First-principles data

We ran rVV10 on Sr2SnI6 (C2/m) (remark: without LO-TO splitting) and found that its highest optical phonon frequency at Γ is 142 cm⁻¹. We ran HSE06 hybrid DFT on C16 Zr2Ni (I4/mcm) (remark: without LO-TO splitting) and found that its highest optical phonon frequency at Γ is 205 cm⁻¹. When As3 Ga3 In1 P1 (Pm, No. 6) is calculated with DFT (PBEsol) (remark: without LO-TO splitting), the highest optical phonon frequency at Γ is 355 cm⁻¹. When Ir2PtNi (I-4m2) (on the lattice of Ir2CoNi) is calculated with r2SCAN meta-GGA (remark: without LO-TO splitting), the highest optical phonon frequency at Γ is 275 cm⁻¹. When Ga1 In3 P4 (Pmn21, No. 31) is calculated with r2SCAN meta-GGA (remark: without LO-TO splitting), the highest optical phonon frequency at Γ is 359 cm⁻¹. We ran r2SCAN+D3(BJ) on Cl4 Pb1 (I-42m, No. 121) (remark: without LO-TO splitting) and found that its highest optical phonon frequency at Γ is 331 cm⁻¹. When Mo1 Pt2 (Immm, No. 71) (+1.6% biaxial strain in the (100) plane, other dimensions held) is calculated with PET-OMat-S (machine-learned potential) (remark: without LO-TO splitting), the highest optical phonon frequency at Γ is 162 cm⁻¹. When As7 B1 Ga6 (R3m, No. 160) (on the lattice of Al6BAs7) is calculated with PET-MAD-S 1.6 (machine-learned potential) (remark: without LO-TO splitting), the highest optical phonon frequency at Γ is 614 cm⁻¹. We ran r2SCAN meta-GGA on hexagonal perovskite BaNiO3 (+3% biaxial strain in the (0001) plane) (remark: without LO-TO splitting) and found that its highest optical phonon frequency at Γ is 638 cm⁻¹. We ran DFT (PBEsol) on Hg3 S3 Se1 Zn1 (R3m, No. 160) (remark: without LO-TO splitting) and found that its highest optical phonon frequency at Γ is 308 cm⁻¹. We ran DFT-LDA on rhombohedral Bi (remark: without LO-TO splitting) and found that its highest optical phonon frequency at Γ is 98 cm⁻¹. In experiments on it, the highest zone-centre phonon is 98 cm⁻¹ (rhombohedral (A7), Raman). When Cu1 Rh2 Zn3 (Cmmm, No. 65) is calculated with SevenNet-l3i5 (machine-learned potential) (remark: without LO-TO splitting), the highest optical phonon frequency at Γ is 235 cm⁻¹. When Cl8 Hf1 Th1 (I-4m2, No. 119) is calculated with PET-MAD-S 1.6 (machine-learned potential) (remark: without LO-TO splitting), the highest optical phonon frequency at Γ is 351 cm⁻¹. When w-InN (-2.4% uniaxial strain along [11-20], other dimensions held) is calculated with AM05 (remark: doubtful: the result may have an error that comes from the set-up or the analysis; without LO-TO splitting), the highest optical phonon frequency at Γ is 585 cm⁻¹. Measurements on InN (F-43m) find a highest zone-centre phonon of 457 cm⁻¹ (film, Raman scattering). We ran r2SCAN meta-GGA on CsIn4I5 (I4/m) (remark: without LO-TO splitting) and found that its highest optical phonon frequency at Γ is 109 cm⁻¹. We ran HSE06 hybrid DFT on Al1 Mg1 P1 Se1 (R3m, No. 160) (remark: without LO-TO splitting) and found that its highest optical phonon frequency at Γ is 413 cm⁻¹.